Sn$_{2}$H$_{3}$CPO$_{3}$Cl$_{2}$ (space group P$\bar{1}$) by r2SCAN+rVV10 -> cell volume per atom 15.9 Å³/atom; vs experimental value: volume = 16.33 Å³/atom (293 K, diffraction)
ScIn3S6 (space group R3) by AMSET (on r2SCAN's bands) -> μ$_{e}$ in the photovoltaic cell 55.4 cm2/V·s, hole mobility (μ$_{h}$) of the cell's absorber 13.3 cm2/V·s
TiOsGe(121) slab (space group Ima2) by r²SCAN -> surface energy σ 2.12 J/m2
Pt2ZrIn (space group P63/mmc) by r²SCAN -> calculated VBM–CBM gap 0.00 eV
Fe$_{2}$Co (space group I4/mmm) by r²SCAN -> magnetic moment per atom 2.48 μ_B/atom
fluorite-type ScH2 (space group Fm-3m), (331) surface by r²SCAN -> surface energy σ 1.22 J/m2
MgZr2H6 (space group R-3m) by r²SCAN -> mass per unit volume 4.36 g/cc, formation energy ΔE$_{cp}$ relative to the most competing phases -17 meV atom⁻¹, E$_{coh}$ per atom 3.54 eV atom⁻¹, electronic density of states at the Fermi level N(E$_{F}$) 0.12 per eV per atom
In2GeS (space group I-42d) by r2SCAN+rVV10 -> magnetic moment per atom 0.00 μ_B/atom
K$_{4}$Mg$_{3}$H$_{10}$ (space group I4/mmm) by r²SCAN -> bulk modulus 30 GPa
Mg$_{6}$ZnMnO$_{8}$(001) slab (space group P4/mmm) by r2SCAN+U -> surface energy σ 0.93 J/m2
ZnMn$_{2}$Ti$_{3}$(PO$_{4}$)$_{6}$(11$\bar{2}$6) slab (space group R3) by r²SCAN (remark: perhaps lowered by a distortion) -> surface energy σ 0.75 J/m2
RbBiO$_{2}$(130) slab (space group C2/c) by r²SCAN -> surface energy σ 0.27 J/m2
NaScTe2 (space group R-3m) by r²SCAN -> bulk modulus 35 GPa
Tc$_{2}$Ge (space group I4/mmm) by r²SCAN -> bulk modulus 267 GPa
NaAlH$_{4}$ (space group I4$_{1}$/a) by r²SCAN -> magnetic moment per atom 0.00 μ_B/atom
RbCoH3 (space group P63/mmc) by r²SCAN -> H$_{2}$ release energy 0.39 eV per molecule, first-step weight loss due to H$_{2}$ release 0.68 %
V$_{2}$GeN (space group P6$_{3}$/mmc) by r2SCAN+DMFT at 600 K with a fixed double counting, paramagnetic -> calculated paramagnetic-phase band gap from dynamical mean-field theory 0.0 eV, m*/m$_{band}$ (DMFT) 1.30, DMFT Sommerfeld coefficient C$_{el}$/T per formula unit 12.0 mJ/(mol K²), highest DMFT-calculated instantaneous local moment along the quantization axis 1.82 μB, largest long-lived local moment along one axis in paramagnetic DMFT 0.26 μB; vs experimental value: band gap = 0 eV (metallic, no gap)
V$_{4}$SiC$_{2}$ (space group Cmcm) by r²SCAN -> rigidity modulus 127 GPa, Young's modulus 324 GPa
α-MgCl$_{2}$ by HSE -> calculated E$_{g}$ (direct) 7.01 eV; vs experimental value: band gap = 9.2 eV
Rh$_{2}$InSi (space group Pmmn) by r²SCAN -> mass per unit volume 8.80 g/cc, formation energy ΔE$_{cp}$ relative to the most competing phases 16 meV atom⁻¹, E$_{coh}$ per atom 5.16 eV atom⁻¹, electronic density of states at the Fermi level N(E$_{F}$) 0.30 per eV per atom
CaPtO$_{3}$ (space group Cmcm) by r²SCAN -> rigidity modulus 81 GPa, Young's modulus 209 GPa
YZr$_{3}$N$_{4}$ (space group R$\bar{3}$m) by r²SCAN -> magnetic moment per atom 0.00 μ_B/atom
Na$_{2}$SiO$_{3}$ (space group Cmc2$_{1}$) by HSE -> calculated VBM–CBM gap 5.75 eV
Ba$_{2}$CoO$_{4}$ (space group Pnma) by r2SCAN linear response -> Curie-Weiss temperature from linear response -90 K; vs experimental value: Ba2CoO4 (P21/c): Curie-Weiss temperature = -109 K (roughly, along a, from the magnetic susceptibility, on a single crystal)
palmierite-type Ba3Nb2O8 (space group R-3m) by HSE -> formation energy from the elements -3.00 eV atom⁻¹
antifluorite Mg$_{2}$C by r²SCAN -> mass per unit volume 2.53 g/cc, formation energy ΔE$_{cp}$ relative to the most competing phases 161 meV atom⁻¹, E$_{coh}$ per atom 3.52 eV atom⁻¹; vs experimental value: density = 2.503 g/cm³ (cubic)
Pt$_{3}$Ge(112) slab (space group I4/mcm) by r²SCAN -> surface energy σ 1.52 J/m2
SrY$_{2}$Te$_{4}$ (space group P2/m) by HSE -> calculated VBM–CBM gap 1.33 eV
SrCeN$_{2}$ (space group R$\bar{3}$m) by a learned potential, at 300 K with vibrations, on a structure that the potential relaxed and DFT didn't -> V(300 K) from an ML potential including phonons 17.02 Å³/atom; vs experimental value: volume = 17.00 Å³/atom (diffraction)
Na$_{6}$OTe$_{2}$ (space group Fm$\bar{3}$m) by HSE -> calculated VBM–CBM gap 1.49 eV
Ba$_{3}$Sc$_{2}$O$_{5}$Cl$_{2}$ (space group I4/mmm) by diffusion Monte Carlo on cohesion (with LDA's fixed nodes) -> cohesive energy E$_{coh}$ from diffusion quantum Monte Carlo 5.86 eV atom⁻¹
Hg$_{3}$Ga$_{2}$S$_{6}$ (space group R3) by G0W0 for the filled bands (from r2SCAN, with r2SCAN's spin-orbit coupling) -> calculated G₀W₀ quasiparticle band gap 1.87 eV, upper VB width W$_{v}$ (G0W0) 8.25 eV, QP bandgap minus upper VB width (one-shot GW) -6.38 eV